Computed values

Formula  Symmetry  Case  Method  Remark  Result  measured
HfCr2N3  I4/mmm  -  LDA  -  net spin moment 0.9 μB/atom  -
KBi2  Fd-3m  +3.6% biaxial strain in the (001) plane  r2SCAN  doubtful: the k-mesh, or the interpolation on it, may be too coarse  E_strained − E_unstrained 3.829 meV/atom; average in-plane stress (σ_xx + σ_yy)/2 (tensile > 0) 0.966 GPa  -
ordered In0.5Ga0.5Te  -  2D sheet  HSE06@PBE  -  calculated E_g (direct) 1.847 eV  -
Mg2CdZnO4  P4/mmm  -1.5% biaxial strain in the (100) plane  PBE  -  minimum optical phonon frequency ω_min at the Γ point (imaginary modes negative) 60.74 1/cm  -
ScCu3Se3  R-3  -1.5% biaxial strain in the (0001) plane  PET-OMAD-S (machine-learned potential)  -  E_strained − E_unstrained 3.710 meV/atom; average in-plane stress (σ_xx + σ_yy)/2 (tensile > 0) -2.289 GPa  -
rock-salt indium(III) phosphide  Fm-3m  -  PET-MAD-S 1.6 (machine-learned potential)  -  arithmetic mean of the Voigt and Reuss shear moduli 49.68 GPa; isotropic Young's modulus in the Voigt–Reuss–Hill (VRH) scheme 123.0 GPa; Poisson's ratio (Voigt–Reuss–Hill average) 0.238; isotropic aggregate V_P 4.971 km/s; polycrystalline shear wave velocity 2.915 km/s; θ_D from elastic constants 350.4 K  InP (F-43m): shear modulus = 33 GPa; InP (zincblende, F-43m): Young's modulus = 93.8 GPa (isotropic polycrystal average), Poisson's ratio = 0.369 (single crystal, 300 K, stress and transverse strain within {111} plane, from measured elastic constants, ultrasonic wave velocities), longitudinal speed of sound = 5.13 km/s (300 K), transverse speed of sound = 3.103 km/s (300 K, one of two shear modes), Debye temperature = 321 K (300 K)
GeSi8C  Imm2  -  GFN1-xTB (tight binding)  -  volume 20 Å^3/atom  -
TaSnSe4  -  2D sheet, +3% uniaxial strain along a shortest lattice vector  CHGNet 0.3.0 (machine-learned potential)  -  E_strained − E_unstrained 2.007 meV/atom; uniaxial membrane stress (negative in compression) 0.491 N/m  -
MnPtCo2Ni4  Pmm2  on the lattice of MnFeCo2Ni4  AM05  -  net spin moment 0.7 μB/atom  -
Sc2V2CoCu  P4/mmm  -  PBEsol  -  ρ 5.874 g/cc; ⟨d_NN⟩ 2.638 Å; a-axis length 2.926 Å; lattice parameter c 10.38 Å; ⟨d⟩ from the Co site to its 8 NNs 2.491 Å  -
Cd3ZnS2Se2  R3m  +3% biaxial strain in the (11-20) plane  PBEsol  doubtful: the gap is so narrow that the bands may be inverted  average electron effective mass 0.07 m_0  -
MnFe2Co3  Pmmm  -  r2SCAN  -  electronic density of states near the Fermi level (within about 0.2 eV) 0.904 states/eV per atom; spin polarization near the Fermi level -49.62 %; maximum atom-resolved spin moment 2.972 Bohr magnetons  -
scandium arsenate  I-4  -  revPBE+D3(BJ)-ATM  -  c33 25.27 GPa; c44 3.49 GPa; Poisson's ratio (Voigt–Reuss–Hill average) 0.258; isotropic aggregate V_P 2.687 km/s; polycrystalline shear wave velocity 1.535 km/s; θ_D from elastic constants 185.9 K  -
LaAlP2  P3m1  -  PBEsol  -  calculated VBM–CBM gap 0.4 eV  -
In4Al2As3Sb3  Amm2  at 3 GPa  PBEsol  -  volume 23 Å^3/atom  -
TiNbTa2Si8  C222  -2.4% biaxial strain in the (010) plane  PBE  -  a-axis length 4.691 Å; cell parameter along the b axis 8.521 Å; lattice parameter c 16.93 Å; ρ 7.136 g/cc; ⟨d_NN⟩ 2.493 Å; distance from titanium to the closest atom in its first coordination shell 2.523 Å  -
Rb3Mn2VO6  P-1  -  r2SCAN  -  maximum atom-resolved spin moment 3.670 Bohr magnetons  -
yttrium tantalate  P-4m2  -  HSE06@PBE  -  calculated E_g (direct) 4.784 eV  YTaO4 (C2/c): optical gap = 5.0 eV (single crystal, absorption edge from Tauc plots of polarized transmittance)
CoNi2Si6  Cmmm  -  revPBE  doubtful  electronic density of states near the Fermi level (within about 0.4 eV) 0.149 states/eV per atom  -
double perovskite Lu2CoMnO6  -  -  r2SCAN  -  net spin moment 0.6 μB/atom  saturation moment per atom = 0.6 μB (monoclinic double perovskite, ceramic, in a saturating field, 0.5 K, pulsed-field extraction magnetometry)
Ge2Si  P3m1  +1.5% uniaxial strain along [11-20]  PBE  -  reciprocal of the direction-averaged inverse hole effective mass 0.077 m_0  -
24R-silicon carbide  R3m  +2.4% uniaxial strain along [1-100]  non-SCC DFTB (tight binding)  -  volume 11 Å^3/atom  unstrained SiC (24-layer polytype, R3m): volume = 10.37 Å³/atom (diffraction)
cubic aluminum antimonide  -  -  HSE06  -  calculated VBM–CBM gap 1.7 eV  band gap = 1.6 eV (300 K)
wurtzite aluminum nitride  P63mc  -  HSE03  -  calculated E_g (direct) 5.292 eV  band gap = 6.2 eV (adamantine, 300 K)